DFT results

When hexagonal perovskite rubidium nickel chloride (-2.25% biaxial strain in (0001), no Poisson relaxation) is calculated with SevenNet-l3i5 (machine-learned potential) (remark: without LO-TO splitting), the highest-frequency Γ mode without LO–TO splitting is 288 1/cm. We ran DFT (LDA) on MoTiN₂ in P3̄m1, trigonal (remark: doubtful) and found that its density of states within about 0.2 eV of the Fermi energy is 0.260 states/eV per atom. When MgSnN₂ (magnesium tin nitride) in P4̄m2, tetragonal is calculated with HSEsol, the calculated band gap is 1.80 eV. Experiment gives MgSnN2 (alloy, Fm-3m) a band gap of 2.3 eV. When rock-salt magnesium selenide is calculated with DFT (PBEsol), the static dielectric constant ε0 is 17.2. When WNb₂TaC₄ in Pmm2, orthorhombic (+4.5% biaxial strain in (001), no Poisson relaxation) is calculated with DFT (PBEsol), the mean nearest-neighbour distance is 2.287 Å, the minimum first-shell distance around C is 2.222 Å and the largest C–ligand distance in the first coordination shell is 2.331 Å. When an ultrathin sheet of CdPbBr₄ (ε_biax = +1% in plane) is calculated with DFT (PBEsol) (remark: doubtful: the result may have an error that comes from the set-up or the analysis), the average electron effective mass is 0.43 m0. We ran PBE+D3(BJ) on In₄Te₂SeS in P3m1, trigonal and found that its unit-cell edge length a is 4.147 Å, its unit-cell parameter c is 16.96 Å, its density is 5.428 g cm⁻³, its mean nearest-neighbour distance is 2.722 Å, its minimum first-shell distance around S is 2.603 Å and its largest S–ligand distance in the first coordination shell is 2.603 Å. We ran GFN1-xTB (tight binding) on AlIn₄P₃As₂ in R3m, rhombohedral and found that its volume is 25.5 A^3/atom. When Ti3Ni4 in R-3 (+2.25% shear strain between [11-20] and [1-100]) is calculated with DFT (r2SCAN), the density of states within about 0.4 eV of the Fermi energy is 0.786 states/eV per atom, the strain energy per atom is 0.876 meV atom⁻¹ and the tangential stress is 0.947 GPa. We ran DFT (r2SCAN) on orthorhombic dicalcium silicide in Pnma, orthorhombic (uniaxially strained by -1% along [010]) and found that its strain energy per atom is 0.546 meV atom⁻¹ and its stress along the uniaxial loading direction (positive for tension) is -0.601 GPa. We ran DFT (LDA) on ZrTiCo2P2 in P-4m2 and found that its B0 is 203 GPa. We ran PBEsol+D3 on AlIn₂N₃ in P3m1, trigonal and found that its average electron effective mass is 0.08 m0. We ran DFT (PBE) on KLaBi in I4/mmm and found that its volume is 42.0 A^3/atom. We ran LDA (VWN) on CoRu₂ in Fmmm, orthorhombic and found that its density of states within about 0.2 eV of the Fermi energy is 1.751 states/eV per atom, its average vF is 3.078 10⁵ m/s, its spin polarization around the Fermi energy is -19.00 % and its highest spin magnetic moment among all atomic sites is 1.504 μ_B. We ran PBE+U on Pt₂Fe₁₅Gd₂B₃ in R3̄m, rhombohedral and found that its volume is 12.8 A^3/atom. We ran DFT (PBE) on CdNi₂Pr₂ in P4/mbm, tetragonal and found that its formation energy from the elements is -0.35 eV per atom. We ran DFT (LDA) on Ni₂Si (dinickel silicide) in I4/mmm, tetragonal (cell parameters taken from Pt₂Si) and found that its magnetization M is 0.00 μ_B/atom. We ran DFT (PBE) on GdB₆ (gadolinium hexaboride) in Pm3̄m, cubic and found that its formation energy from the elements is -0.46 eV per atom. When NiCuSeTe in Pmm2, orthorhombic is calculated with DFT (r2SCAN), the calculated band gap is 0.00 eV. When SiGe in P2₁, monoclinic is calculated with DFT (PBEsol), the isotropic aggregate VS is 3.493 km s⁻¹ and the Debye temperature ΘD from the average sound velocity is 430.1 K. When AlIn₃Sb₃As in Pmmm, orthorhombic (uniaxially strained by +1.6% along [100]) is calculated with DFT (PBE), the unit-cell edge length a is 4.114 Å, the unit-cell parameter b is 5.894 Å, the unit-cell parameter c is 8.755 Å, the density is 6.349 g cm⁻³, the mean nearest-neighbour distance is 2.878 Å and the minimum first-shell distance around Al is 2.851 Å. We ran vdW-DF on KYCo2O6 in P4/mmm (remark: doubtful: it includes the strain energy of another functional's geometry) and found that its formation energy from the elements is -1.76 eV per atom. We ran DFT (PBE) on zeta′-SnAu₅ ((0001) plane strained biaxially by +1.5%) and found that its density of states within about 0.2 eV of the Fermi energy is 0.308 states/eV per atom. We ran DFT (PBE) on Ni4AgCuSn2 in R-3m (+1.5% biaxial strain in the (10-10) plane, other dimensions held) and found that its density of states within about 0.2 eV of the Fermi energy is 0.580 states/eV per atom, its strain energy per atom is 5.803 meV atom⁻¹ and its average in-plane stress (tensile positive) is 4.263 GPa. We ran DFT (PBEsol) on K₂TeCl₃I₃ in R3m, rhombohedral and found that its average electron effective mass is 0.43 m0. We ran DFT (PBEsol) on InSc₃N₄ in Pm3̄m, cubic (cell parameters taken from Ti₃InN₄) and found that its mean nearest-neighbour distance is 2.167 Å and its Sc-site bond length averaged over the 6 nearest neighbours is 2.167 Å. When TiO₂ (titanium dioxide) in P4₂/nmc, tetragonal (at 8 gigapascals) is calculated with DFT (PBE) (remark: doubtful), the hole eff. mass (directional harmonic avg.) is 1.110 m0. Experiment gives TiO2 (anatase, I41/amd) at ambient pressure a hole mass of 0.8 m_e (298 K). We ran SevenNet-0 (machine-learned potential) on Mn₃InAuO₈ in Cm, monoclinic and found that its volume is 11.8 A^3/atom. We ran DFT (PBE) on full-Heusler InCu₂Mn and found that its density of states within about 0.2 eV of the Fermi energy is 0.360 states/eV per atom, its average vF is 7.552 10⁵ m/s, its spin polarization around the Fermi energy is -13.49 % and its highest spin magnetic moment among all atomic sites is 3.656 μ_B. When Ge₄STe₃ in Pm, monoclinic ((010) plane strained biaxially by +1.5%) is calculated with rev-vdW-DF2, the strain energy per atom is 2.496 meV atom⁻¹ and the average in-plane stress (tensile positive) is 1.038 GPa. We ran HSE06@PBE on Mg₂SSe in R3̄m, rhombohedral ((112̄0) plane strained biaxially by -1.2%) and found that its calculated band gap is 2.90 eV. We ran PET-MAD-S 1.6 (machine-learned potential) on La₂Au₂GeSn in P3m1, trigonal and found that its second-order elastic constant C44 is 35.34 GPa, its Voigt-Reuss-Hill Poisson ratio ν_VRH is 0.301, its aggregate compressional wave velocity VP is 3.388 km s⁻¹, its isotropic aggregate VS is 1.807 km s⁻¹ and its Debye temperature ΘD from the average sound velocity is 204.5 K.